[DFT-r2SCAN] Cu₅InSi₂Se₈ [No. 1], (11̄1) face: E_surf = 0.4 J/m²
[DFT-HSE06] GdScAl₂O₆ [No. 26]: computed smallest direct gap = 6.38 eV
[r²SCAN+rVV10] Rb2CaSnO4 [Pbcn]: total magnetic moment per atom = 0.0 μB/atom
[DFT-r2SCAN] TiTa₆V₁₂WS₃₈ [No. 1], (001) face (remark: on the V side of (001), next to V): Ea(CH₄* dissociation, r2SCAN) = 1.52 eV, r2SCAN activation energy for CH₄ dissociation from the gas phase = 0.98 eV, EFS(CH₄ dissociation, adjacent fragments, r²SCAN) = 0.77 eV, r2SCAN saddle-point energy for CH₄ dissociation = 0.98 eV
[r²SCAN+rVV10] CsScHf₃Se₈ [No. 164]: volume per atom = 34 Å³/atom
[r²SCAN+rVV10] KNaAgSeCl [No. 36]: volume per atom = 26 Å³/atom
[r²SCAN+rVV10 with independent particles and G0W0's gap] Al₂Ge₅O₁₃ [No. 15], gap: G0W0, wavelength: 589, thickness: 500: spread in the absorption edge across light polarizations = 0.50 eV, absorption coefficient at 589 nm = 0.00 per μm, theoretical maximum solar cell efficiency for a film 500 nm thick = 0.0 %, IPA optical dielectric constant = 3.34, Abbe value = 73.3
[RPBE] PtTe [P4/nmm], face: (0 0 1) (remark: on (001)): E_pzc from RPBE = -0.73 V, EDL capacitance calculated with the RPBE functional = 15.2 μF/cm²
[the study of a defect in HSE06 (in r²SCAN+rVV10's lattice)] As₆O₄Se₅ [No. 31], Zr_As defect: HSE06 depth of the Zr donor level below the CBM = 1.00 eV, acceptor transition level of the defect above the valence band maximum (HSE06) = 1.57 eV, HSE06 depth of the defect's deepest level from the nearer band edge = 1.00 eV
[DFT-r2SCAN] MgRhSn2 [P21/c]: bulk modulus B0 = 84 GPa
[DFT-HSE06] Cu₆CdAl₈ThO₂₄ [No. 200]: computed energy gap = 2.7 eV
[r²SCAN+rVV10] CsY₃₀N₃₀ [No. 12]: bulk modulus B0 = 152 GPa
[DFT-r2SCAN] ScAl₃N₄ [No. 8], (313̄) face: E_surf = 1.9 J/m²
[DFT-r2SCAN] Sr₃Ti₁₄N₂₁ [No. 143]: computed energy gap = 0.0 eV
[r²SCAN+rVV10] PmCd₂F₇ [No. 194]: crystal density = 6.49 g/cm³, formation energy ΔEcp relative to the most competing phases = 40 meV atom⁻¹
[DFT-HSE06] Sr14Sn3As12 [R3]: computed smallest direct gap = 1.51 eV, computed fundamental gap including spin–orbit effects = 1.46 eV
[DFT-r2SCAN] Co₂FeSi [No. 216]: E_form = -0.2 eV/atom; vs observed: Co2FeSi (Fm-3m): formation enthalpy = -154 kJ/mol, or -0.398 eV/atom (powder, 298 K, high-temperature direct synthesis calorimetry)
[r²SCAN+U] CoMnO₂ [No. 166]: bulk modulus B0 = 176 GPa
[RPBE] Ti7In2B12 [P-6m2], (0001) surface: E_ads(O) from RPBE = 0.80 eV
[DFT-r2SCAN] CaAu2Ge2 [I4/mmm], (103) surface: E_surf = 0.6 J/m²
[DFT-r2SCAN] SmDyAl₂O₆ [No. 31]: shear modulus μ = 125 GPa, E-modulus = 312 GPa
[HSE06+D3] GeSi₉ [No. 160]: E_form = 0.0 eV/atom
[r²SCAN+rVV10] MgZn2Cl6 [I212121]: computed energy gap = 4.9 eV
[DFT-r2SCAN] NiZrTe [No. 164]: crystal density = 6.54 g/cm³, formation energy ΔEcp relative to the most competing phases = 178 meV atom⁻¹, cohesive energy per atom = 4.82 eV/atom, DOS at EF = 0.67 per eV per atom
[DFT-HSE06] CsK₇Si₈ [No. 91]: computed fundamental gap including spin–orbit effects = 1.82 eV
[r²SCAN+U] Ti₂W₃O₁₃ [No. 20]: E_form = -2.4 eV/atom
[DFT-PBEsol] Hf₇Nb₂N₉ [No. 225]: shear modulus μ = 155 GPa, E-modulus = 395 GPa
[DFT-r2SCAN] KVO₂ [No. 166]: volume per atom = 12 Å³/atom
[r²SCAN+rVV10] Al₃AsTe₃ [No. 20]: E_form = -0.5 eV/atom
[DD-r²SCANH with spin-orbit coupling] lanthanum gallium silicate [No. 143]: computed energy gap = 6.8 eV
[DD-r²SCANH with spin-orbit coupling] Ti₂Ta₂O₉ [No. 15]: computed energy gap = 4.3 eV
[DFT-HSE06] Ba5Sr3Ca8Si8 [Pm]: computed smallest direct gap = 0.68 eV, computed fundamental gap including spin–orbit effects = 0.68 eV